r2SCAN+D3(BJ)+SOC run on β-O, +2% (0001) biaxial strain, out-of-plane dimension fixed finished: largest spin moment on one atom = 0.832 μB, largest orbital moment on one atom, in size = 0.000 μB
DFT (PBEsol) run on OsCaBa2O6 (I4/m) (remark: not the ground state) finished: net magnetic moment = 0.17 μB per atom
TM run on Ni2TiHfSi2 (R3m), biaxial ε∥ = -0.5%, (0001) plane finished: mean electron effective mass = 0.74 electron masses
r2SCANh run on InAuS2 (P4_2/m), biaxial ε∥ = -0.5%, (001) plane finished: calculated band gap = 3.71 eV
r2SCAN+rVV10 run on ε-MoO3 (remark: doubtful) finished: hole mass (harmonic mean over directions) = 1.704 m_e
OFR2 run on CoSi2 (C2/m) finished: formation energy = -0.33 eV per atom [measured: CoSi2 (Fm-3m): formation enthalpy = -24.6 kcal/mol (298 K)]
PBE0-1/3 run on Sn2CsBr5 (I4/mcm) finished: calculated band gap = 4.36 eV [measured: optical gap = 3.3 eV (powder, diffuse reflectance)]
hybrid DFT (HSE06) run on Ir2B3 (P63/mmc), on the lattice of Co2B3 finished: bulk modulus = 816 GPa
DFT (r2SCAN) run on Ba3CaS4 (P4/mmm), on the lattice of Ba3CaSe4 finished: calculated band gap = 2.67 eV
EAM (force field) run on WTa7 (C2/m), +2.25% [010]/[001] shear strain finished: energy relative to the unstrained cell = 2.566 meV/atom, shear stress = 2.067 GPa
DFT (PBEsol) run on B7As3Sb4 (R3) finished: hole mass (harmonic mean over directions) = 0.226 m_e
PET-OMat-S (machine-learned potential) run on Cd2PbSiSb4 (I-42m) finished: bulk modulus = 37 GPa
TASK run on In4Al2Sb3As3 (P-4m2), +1.2% biaxial strain in the (001) plane finished: onset of strong absorption (10 per μm) = 2.169 eV, reflectance at 589 nm = 31.38 %, refractive index at 589 nm = 3.495, refractive index at 193 nm = 1.370, extinction coefficient at 193 nm = 2.451
DFT (r2SCAN) run on Bi2Mn6P (P-62m), spin-paired calculation finished: density of states within about 0.2 eV of the Fermi level = 2.229 states/eV per atom, energy relative to the ferromagnetic start = 1398 meV per Mn atom
PET-OMAD-S+D3(BJ) (machine-learned potential) run on AgCN (R3m), biaxial ε∥ = -1%, (11-20) plane (remark: doubtful: it relaxed to a cell whose proportions differ from the given one's by over 8%) finished: energy relative to the unstrained cell = 2.570 meV/atom, mean in-plane stress, positive in tension = -2.725 GPa
TM run on Cu2WTi3 (P4/mmm) finished: density of states within about 0.2 eV of the Fermi level = 1.225 states/eV per atom
hybrid DFT (HSE06) run on Al2In4P3As3 (P3m1), constrained to the In4Ga2P3As3 lattice finished: calculated band gap = 1.33 eV
DFT (r2SCAN) run on Co6IrMo (P4/mmm) (remark: doubtful) finished: formation energy = 0.14 eV per atom
TM run on La2GaAl2Sn (P-6m2) finished: density of states within about 0.2 eV of the Fermi level = 0.413 states/eV per atom
hybrid DFT (HSE06) run on Al5GaFe4 (P4/mmm), spin-paired calculation finished: calculated band gap = 0.00 eV
BLYP run on elpasolite YNaCs2Br6 (Fm-3m), biaxial ε∥ = +1.6%, (001) plane (remark: doubtful) finished: hole mass (harmonic mean over directions) = 1.579 m_e
DFT (LDA) run on Nb2LaKO6 (I-42m) finished: volume = 12.4 Å³ per atom
MACE-MPA-0 (machine-learned potential) run on Sc5PSe4 (I4/m), +0.8% strain applied along the [100] axis finished: energy relative to the unstrained cell = 0.479 meV/atom, uniaxial stress, positive in tension = 0.938 GPa
DFT (r2SCAN) run on ZnGa2SnO6 (R3) finished: calculated band gap = 2.49 eV
DFT (LDA) run on MnAl2SnO6 (R3) finished: largest spin moment on one atom = 4.759 μB
DFT (LDA) run on Ca2FeO3Cl (P4/nmm), +2% biaxial strain in the (001) plane finished: calculated band gap = 0.00 eV [measured: unstrained Ca2FeO3Cl (P4/nmm): band gap = 2.19 eV (ellipsometry)]
DFT (PBEsol) run on Po (P3_221) finished: density of states within about 0.2 eV of the Fermi level = 0.127 states/eV per atom, mean Fermi velocity = 4.901 10⁵ m/s
DFT (r2SCAN) run on B2NAs, two-dimensional structure finished: electron affinity = 3.86 eV
PET-OMAD-S (machine-learned potential) run on KCl3 (R-3m) finished: formation energy = -1.05 eV per atom
vdW-DF-C09 run on CrLiKO4 (I-4) (remark: doubtful) finished: hole mass (harmonic mean over directions) = 5.657 m_e
DFT (PBEsol) run on MnAu3Ga (P21/m) (remark: without LO-TO splitting) finished: highest zone-center phonon frequency = 194 cm⁻¹
DFT (PBEsol) run on SnHgLi2S2Te2 (Fmm2) (remark: doubtful: it relaxed to a cell whose proportions differ from the given one's by over 8%) finished: onset of strong absorption (10 per μm) = 1.857 eV, reflectance at 589 nm = 33.47 %, refractive index at 589 nm = 3.461, extinction coefficient at 589 nm = 0.953, refractive index at 193 nm = 1.788, extinction coefficient at 193 nm = 1.943